Computed values

When NaBiW2O8 in P-1 is calculated with HSE06, the theoretical lowest direct bandgap is 4.60 eV, the theoretical band-gap energy (incl. SOC) is 4.11 eV, the density is 7.39 g/cm3 and the ΔE vs. competing phases is 0 meV/atom. Measurements on NaBiW2O8 (alloy, I41/a) find a band gap of 3.47 eV (optical absorption).

We ran r2SCAN on ZrS3 in P21/m and found that its theoretical lowest direct bandgap is 1.53 eV. When it is measured, the smallest direct gap is 2.57 eV (ZrSe3 type, single crystal, E perpendicular to b, optical absorption).